First-principles data

crystal & space group & case & theory & remark & result & measured \\
\hline
Pd5PbAs & P4/mmm & -1.6% biaxial strain in the (001) plane & DFT-r2SCAN & doubtful & electronic DOS in a window of about ±0.2 eV centered on the Fermi energy 0.360 states/eV per atom; energy relative to the unstrained structure 5.256 meV/atom & - \\
Ba₂FeO₆Ta & P4/mmm & ε_biax = +0.8% in the (001) plane & GAM & not the ground state & electronic DOS in a window of about ±0.2 eV centered on the Fermi energy 0.180 states/eV per atom; spin polarization near the Fermi level -71.80 %; largest atomic spin magnetic moment 3.870 μ_B; energy relative to the unstrained structure 1.133 meV/atom; direction-averaged in-plane stress σip (positive for tension) 1.911 GPa & - \\
hcp Ni & P63/mmc & - & DFT-PBEsol & - & electronic DOS in a window of about ±0.2 eV centered on the Fermi energy 1.965 states/eV per atom; mean Fermi speed 2.201 10⁵ m/s; spin polarization near the Fermi level -83.28 %; largest atomic spin magnetic moment 0.704 μ_B & Ni (Fm-3m): ordered moment = 0.62 μB (for Ni, neutron scattering) \\
LaP & Fm3̄m & at the lattice parameters of AmP & DFT-r2SCAN & - & electronic DOS in a window of about ±0.2 eV centered on the Fermi energy 0.099 states/eV per atom & - \\
BGa₃N₃P & Cm & - & DFT-PBEsol & - & electronic DOS in a window of about ±0.2 eV centered on the Fermi energy 0.047 states/eV per atom & - \\
MAX-phase CGaTa₂ & - & ε_biax = +2% in the (0001) plane & DFT-PBEsol & - & electronic DOS in a window of about ±0.2 eV centered on the Fermi energy 0.406 states/eV per atom; energy relative to the unstrained structure 9.470 meV/atom; direction-averaged in-plane stress σip (positive for tension) 5.518 GPa & - \\
Zr2MnIr2NiAl2 & P-4m2 & - & HSE03 & - & electronic DOS in a window of about ±0.2 eV centered on the Fermi energy 0.302 states/eV per atom & - \\
AlB2 & P6/mmm & -2% uniaxial strain along [1-100] & DFT (LDA) & - & electronic DOS in a window of about ±0.2 eV centered on the Fermi energy 0.122 states/eV per atom; energy relative to the unstrained structure 6.327 meV/atom; uniaxial stress (tension positive) -12.02 GPa & - \\
Al₂Ir₃Mn & P3̄m1 & pressure: 20 GPa & DFT-PBEsol & - & electronic DOS in a window of about ±0.2 eV centered on the Fermi energy 0.324 states/eV per atom; spin polarization near the Fermi level 97.58 %; largest atomic spin magnetic moment 3.276 μ_B; magnetocrystalline anisotropy per atom (positive favours an easy axis over an easy plane) 0.169 meV/atom; MAE per unit volume (positive for easy-axis anisotropy) 2.156 MJ/m³; orbital magnetic moment of the most magnetic element 0.078 μ_B & - \\
TaTiRu2 & Pmma & - & DFT-r2SCAN & - & electronic DOS in a window of about ±0.2 eV centered on the Fermi energy 0.570 states/eV per atom & - \\
Sr2Pt3Sb4 & P-4m2 & - & DFT-HSE06 & - & electronic DOS in a window of about ±0.2 eV centered on the Fermi energy 0.340 states/eV per atom & - \\
Ru₄W & I4/m & at the lattice parameters of WAl₄ & revTPSS & - & electronic DOS in a window of about ±0.2 eV centered on the Fermi energy 1.203 states/eV per atom & - \\